Computed values

Stillinger-Weber (force field) run on CdZn3S4 (R3m), at 0.5 GPa (remark: without LO-TO splitting) finished: highest phonon wavenumber at q = 0 (without LO–TO splitting) = 463 cm-1
HSE12 run on Ni2CuIn (I4/mmm) finished: calculated band gap Eg = 0.00 eV
DFT-PBEsol run on GaAl4N5 (R3m) finished: volume per atom = 10.7 Å^3/atom
DFT-PBEsol run on Sc2InN3 (P-3m1), -0.5% uniaxial strain along [0001] finished: lowest optical-branch frequency at the BZ center (negative for an imaginary mode) = 121.2 cm-1, κl,avg (300 K) = 13.09 W/(m·K), in-plane (⊥ c) lattice thermal conductivity at 300 K = 14.42 W/(m·K), c-axis κ_lat at 300 K = 10.43 W/(m·K), isotropic average of the lattice thermal conductivity tensor at 300 K in the absence of isotopic disorder = 13.10 W/(m·K)
DFT-PBEsol run on SrAl2H2 (P-3m1) finished: DOS within ~0.2 eV of EF = 0.057 states/eV per atom, direction-averaged Drude plasma frequency = 1.713 eV, ħω_p,ab = 1.756 eV, ⟨ρλ⟩ (orientational average) = 96.66 10⁻¹⁶ Ω m², ρλ figure of merit for basal-plane transport = 94.60 10⁻¹⁶ Ω m²
DFT (r2SCAN) run on NbTa2W3 (Amm2) finished: volume per atom = 16.8 Å^3/atom
vdW-DF3-opt2 run on MgS2 (Pa-3), -1% biaxial strain in the (001) plane finished: E(ε) − E(0) = 1.662 meV/atom, mean biaxial stress (tension positive) = -1.434 GPa
DFT-PBEsol run on Al2GeTe (I-42d), +0.75% shear strain between [100] and [001] (remark: doubtful) finished: total (electronic + ionic) dielectric constant = 14.2
DFT (r2SCAN) run on Rh2O3(II)-type gallium oxide, -1% uniaxial strain along [001] finished: volume per atom = 9.3 Å^3/atom [experiment: unstrained Ga2O3 (C2/m): volume 10.44 Å³/atom (273 K, diffraction)]
DFT (r2SCAN) run on HfV2Rh9 (P-3m1) finished: calculated band gap Eg = 0.00 eV
PET-OMAD-S+D3(BJ) (machine-learned potential) run on Sr2SeI2 (P-3m1), on the lattice of Sr2TeI2 finished: lowest optical-branch frequency at the BZ center (negative for an imaginary mode) = 43.15 cm-1
MVS run on MgAlB4 (Immm) finished: DOS within ~0.2 eV of EF = 0.120 states/eV per atom
DFT (r2SCAN) run on Hg2I4BrCl (P1) finished: average electron effective mass = 0.79 m₀
DFT-PBEsol run on HfZrB4 (Immm) finished: DOS within ~0.2 eV of EF = 0.102 states/eV per atom, arithmetic mean of the Voigt and Reuss shear moduli = 248.7 GPa, E_Hill = 563.8 GPa, direction-averaged Drude plasma frequency = 4.561 eV, ⟨ρλ⟩ (orientational average) = 22.58 10⁻¹⁶ Ω m², VRH Poisson's ratio = 0.133 [experiment: HfZrB4 (alloy, P6/mmm): Young's modulus 528.2 GPa (98% dense, micro-indentation)]
DFT (LDA) run on Pb2Te3 (R-3m) finished: volume per atom = 32.2 Å^3/atom
PBEsol+DMFT run on ScPdAs (F-43m) finished: calculated band gap Eg = 0.42 eV